With DFT-PBE, we obtain for tetragonal TiHf2CN2(1 1 0) (I4/mmm, no. 139) (8.9 Å slab) a N(E) within ~0.2 eV of E_F of 0.230 states/eV per atom.
With PBE+D3(BJ), we obtain for a sheet of ZrTiBr2 (P3m1) (1 layer) a cleaving energy of 0.4 J/m^2.
Calculations on tetragonal HgAuAgSiTe4 (I-4, no. 82) with DFT (LDA) yield a ΔH_f of 0.0 eV/atom.
With HSE06@PBE, we obtain for the (11-20) surface of trigonal zinc silicon nitride (ZnSiN2) (P3m1, no. 156) (6.1 Å slab) a calculated minimum direct band gap of 2.753 eV.
Calculations on zinc incorporated on the gallium sublattice in A15 GaNb3 (1 of 8 replaced) with DFT-PBEsol yield a N(E) within ~0.4 eV of E_F of 1.245 states/eV per atom.
With PET-MAD-S 1.6+D3(BJ) (machine-learned potential), we obtain for rhombohedral MoTiNa2O6 (R3, no. 146) a G_VRH of 25.79 GPa, an E_VRH of 71.94 GPa, an elastic stiffness c11 of 213.4 GPa, an elastic stiffness c12 of 91.23 GPa, an elastic stiffness c13 of 58.75 GPa and an elastic stiffness c33 of 187.2 GPa.
With DFT-PBEsol, we obtain for Ga3AlO6 (R3) a calculated density of 5.861 g cm⁻³, a mean nearest-neighbour distance of 1.907 angstrom, a lattice constant a of 4.944 angstrom, a lattice constant c of 13.34 angstrom and an average distance between Ga and its 6 nearest neighbours of 2.003 angstrom.
Calculations on the (110) surface of ZnTe (F-43m) (6.6 Å film) with HSE06@PBE yield an ionization potential of 5.8 eV. In experiments on it, the ionisation energy is 5.75 eV ((110) face).
With DFT-r2SCAN, we obtain for zincblende boron antimonide a lattice constant a of 5.257 angstrom.
With rev-vdW-DF2, we obtain for cadmium incorporated on the indium sublattice (6-fold site) in trigonal GaIn2SeS3 (P3m1, no. 156) (1 of 8 replaced) a substitution energy of -0.7 eV.
Calculations on wolframite-type zinc tungstate with DFT-PBE yield a shortest interatomic distance d_min of 1.813 angstrom.
Calculations on trigonal Al2Ni2CoTi (P3m1, no. 156) with EAM (force field) yield a wavenumber of the lowest-lying optical phonon at the Brillouin zone centre (negative if imaginary) of 103.8 cm-1.
Calculations on wurtzite-derived WZn3N4 with DFT (LDA) (remark: doubtful: it includes the strain energy of another functional's geometry) yield a ΔH_f of -0.7 eV/atom.
With DFT-r2SCAN, we obtain for galena (PbS) (Fm-3m) a G_VRH of 31.56 GPa, an E_VRH of 79.99 GPa, an elastic stiffness c11 of 135.2 GPa, an elastic stiffness c12 of 18.32 GPa, an elastic stiffness c44 of 20.34 GPa and a Poisson's ratio (Hill) of 0.267. As measured, PbS (Fm-3m) has a shear modulus of 34.3 GPa (treated as isotropic solid), a Young's modulus of 70.2 GPa (300 K, ultrasonic pulse-echo), a C11 of 127 GPa (galena, single crystal, 298 K), a C12 of 29.8 GPa (galena, single crystal, 298 K), a C44 of 25 GPa (galena, single crystal, 298 K) and a Poisson's ratio of 0.28 (rock salt, ultrasonic sound velocity).
Calculations on the (001) surface of rock-salt MgS (Fm-3m) (10.4 Å film) with r²SCAN+rVV10 yield a conduction band minimum below the vacuum level of 2.4 eV.
Calculations on orthorhombic ordered Hf0.5Ti0.5VO4 (Immm, no. 71) with SevenNet-l3i5 (machine-learned potential) yield a transverse sound velocity v_t of the polycrystalline aggregate of 3.953 km/s and a Debye temperature (elastic) of 593.1 K.
Calculations on the (1 0 0) surface of orthorhombic barium metatantalate (BaTa2O6) (Pbam, no. 55) (6.1 Å slab) with DFT-PBEsol yield a mean nearest-neighbour distance of 1.988 angstrom, a slab thickness between the outermost nuclei of 5.326 angstrom and a shortest interatomic distance d_min of 1.831 angstrom.
With DFT-PBEsol, we obtain for the (110) surface of Ru2GeSi (P4/mmm) (4.2 Å film) a mean nearest-neighbour distance of 2.469 angstrom, a slab thickness between the outermost nuclei of 2.281 angstrom and a shortest interatomic distance d_min of 2.433 angstrom.
Calculations on antimony incorporated on the sulfur sublattice (site 1 of 4) in monoclinic Zn3S2Se (Cm, no. 8) (12.5% Sb-doped) with PBE0 (remark: doubtful: the moment doesn't fit the electron count, so bands are partly filled on this k-mesh) yield a calculated widest band gap in the vicinity of the Fermi level of 1.386 eV, a calculated HOMO-LUMO gap of 0.000 eV, a net μ_spin per cell of 0.750 Bohr magnetons and a largest on-site spin moment of 0.227 Bohr magnetons.
With DFT-PBE, we obtain for lead incorporated on the aluminum sublattice in rhombohedral scandium aluminate (ScAlO3) (R3c, no. 161) (25% Pb-doped) a lattice constant a of 5.246 angstrom, a lattice constant c of 14.13 angstrom, a doped-site bond distance d_avg, averaged over the 6 nearest neighbours of 2.356 angstrom and an atomic volume change ΔΩ/Ω_0 of 11.67 %.
With DFT-PBE, we obtain for tetragonal Fe2RbAs2(1 0 1) (I4/mmm, no. 139) (7.2 Å slab) a work function Φ of 3.7 eV.
With DFT-PBE, we obtain for Ca2GaSn (Amm2) (remark: doubtful: it includes the strain energy of another functional's geometry) a ΔH_f of -0.6 eV/atom.
Calculations on alpha-quartz germanium dioxide(0001) (5.7 Å slab) with DFT-PBEsol yield a mean nearest-neighbour distance of 1.700 angstrom, a slab thickness between the outermost nuclei of 4.830 angstrom and a shortest interatomic distance d_min of 1.631 angstrom.
With PBE+D3(BJ), we obtain for the (001) surface of Cu (Fm-3m) (7.2 Å film) a N(E) within ~0.2 eV of E_F of 0.365 states/eV per atom.
With SevenNet-l3i5+D3(BJ) (machine-learned potential), we obtain for triclinic NbS2Br2 (P-1, no. 2) a mean atomic volume of 24 Å³ per atom.
Calculations on rhombohedral ordered LaAl0.25Ga0.75O3 (R-3, no. 148) with DFT-PBEsol yield a ΔH_f of -2.9 eV/atom.
Calculations on mercury incorporated on the gallium sublattice in β-gallium(II) sulfide (P6_3/mmc, no. 194) (6.25% Hg-doped) with r²SCAN+D3(BJ) (remark: doubtful: the moment doesn't fit the electron count, so bands are partly filled on this k-mesh) yield a net μ_spin per cell of 0.559 Bohr magnetons and a largest on-site spin moment of 0.036 Bohr magnetons.
Calculations on a 2D sheet of monoclinic ordered InSe0.75S0.25 (C2/m, no. 12) (1-layer slab) with PBE+D3(BJ) yield a cleaving energy of 0.3 J/m^2.
Calculations on a neutral gallium monovacancy (next to 1 Ga and 3 S) in trigonal ordered In0.5Ga0.5S0.5Se0.5 (P3m1, no. 156) (supercell size: 32 atoms) with PBE+D3(BJ) yield an average outward displacement of the defect's nearest neighbors of 0.048 angstrom and a largest atomic shift in the host crystal of 0.657 angstrom.
Calculations on monoclinic ordered Sn0.75Ge0.25S2 (P2/m, no. 10) with rev-vdW-DF2 yield a calculated minimum direct band gap of 1.041 eV.
With DFT-PBE, we obtain for molybdenum incorporated on the tungsten sublattice in α-tungsten disilicide (1 of 9 replaced) a lattice constant a of 3.228 angstrom, a lattice constant c of 7.867 angstrom, a doped-site bond distance d_avg, averaged over the 10 nearest neighbours of 2.626 angstrom and an atomic volume change ΔΩ/Ω_0 of -0.072 %.
With DFT-r2SCAN, we obtain for a neutral cobalt monovacancy in tetragonal Al2CoRh (P4/mmm, no. 123) (32-atom cell, chemical potentials of the pure elements) a ΔE_f of 1.2 eV.